Computed values

We ran DFT-PBEsol on CuBS2 (space group I-42d) (+2% biaxial strain in the (110) plane) (remark: without LO-TO splitting) and found that its top zone-centre optical mode is 646 cm⁻¹.
We ran DFT-HSE06 on NiZr2Si2 (space group Immm) (remark: without LO-TO splitting) and found that its top zone-centre optical mode is 383 cm⁻¹.
We ran SevenNet-l3i5 (machine-learned potential) on CoWZrSi2 (space group I-4m2) (biaxial ε∥ = -1.5%, (110) plane) (remark: without LO-TO splitting) and found that its top zone-centre optical mode is 524 cm⁻¹.
When Zr2PdAl3 (space group R-3m) (+3% uniaxial strain along [1-100]) is calculated with DFT-HSE06 (remark: without LO-TO splitting), the top zone-centre optical mode is 431 cm⁻¹.
When BiAlCu (space group P6_3mc) is calculated with DFT-PBEsol (remark: without LO-TO splitting), the top zone-centre optical mode is 249 cm⁻¹.
We ran PET-OMAD-S (machine-learned potential) on InAlB2N4 (space group Pm) (remark: without LO-TO splitting) and found that its top zone-centre optical mode is 1072 cm⁻¹.
We ran DFT-r2SCAN on Ag8ScZr (space group P4/m) (remark: without LO-TO splitting) and found that its top zone-centre optical mode is 213 cm⁻¹.
We ran r²SCAN+D3(BJ) on SnHf2S4Se2 (space group P-3m1) ([0001], [1-100] shear strain component = +3.6%) (remark: without LO-TO splitting) and found that its top zone-centre optical mode is 325 cm⁻¹.
We ran DFT-PBEsol on SrZnO2 (space group R-3m) (-1% biaxial strain in the (10-10) plane) (remark: without LO-TO splitting) and found that its top zone-centre optical mode is 770 cm⁻¹.
When InNi6Sb (space group P-6m2) is calculated with DFT-PBEsol (remark: without LO-TO splitting), the top zone-centre optical mode is 272 cm⁻¹.
When SnPb7Te8 (space group Fm-3m) is calculated with DFT-PBEsol (remark: without LO-TO splitting), the top zone-centre optical mode is 108 cm⁻¹.
When InAl3Sb4 (space group P3m1) is calculated with SevenNet-l3i5 (machine-learned potential) (remark: without LO-TO splitting), the top zone-centre optical mode is 271 cm⁻¹.
We ran DFT-PBEsol on Cu2NiAg (space group Pmm2) (remark: without LO-TO splitting) and found that its top zone-centre optical mode is 255 cm⁻¹.
We ran DFT-PBEsol on Bi2Mn2Sr (space group I4/mmm) (at a pressure of 0.5 GPa) (remark: without LO-TO splitting) and found that its top zone-centre optical mode is 197 cm⁻¹.
When LaSF (space group P-6m2) is calculated with DFT-PBEsol (remark: without LO-TO splitting), the top zone-centre optical mode is 345 cm⁻¹.
When InAlSb2 (space group P-4m2) (+1.6% biaxial strain in the (001) plane, other dimensions held) is calculated with PET-MAD-S 1.6+D3(BJ) (machine-learned potential) (remark: without LO-TO splitting), the top zone-centre optical mode is 312 cm⁻¹.
We ran PET-OMAD-S (machine-learned potential) on SnIrNb (space group F-43m) (remark: without LO-TO splitting) and found that its top zone-centre optical mode is 193 cm⁻¹.
When Ba2SeF2 (space group I4/mmm) is calculated with DFT (LDA) (remark: without LO-TO splitting), the top zone-centre optical mode is 286 cm⁻¹.
We ran PET-OMat-S (machine-learned potential) on CsCl-type VFe (biaxial ε∥ = -2%, (001) plane) (remark: without LO-TO splitting) and found that its top zone-centre optical mode is 211 cm⁻¹.
We ran DFT-r2SCAN on Ga4B3P7 (space group R3m) (remark: without LO-TO splitting) and found that its top zone-centre optical mode is 732 cm⁻¹.
We ran DFT-HSE06 on GaAl3P3Sb (space group Cm) (at 2 GPa) (remark: without LO-TO splitting) and found that its top zone-centre optical mode is 442 cm⁻¹.
When MgLa2SnO6 (space group R-3) (+0.8% uniaxial strain along [0001]) is calculated with PET-OMAD-S+D3(BJ) (machine-learned potential) (remark: without LO-TO splitting), the top zone-centre optical mode is 646 cm⁻¹. In the lab, unstrained MgLa2SnO6 (P21/c) shows a highest zone-centre phonon of 668.6 cm⁻¹ (powder, Raman).
We ran SevenNet-l3i5 (machine-learned potential) on HgZrPd (space group P4/nmm) (remark: without LO-TO splitting) and found that its top zone-centre optical mode is 197 cm⁻¹.
When Ag2IrHf (space group P4/mmm) is calculated with PET-OMAD-S (machine-learned potential) (remark: without LO-TO splitting), the top zone-centre optical mode is 196 cm⁻¹.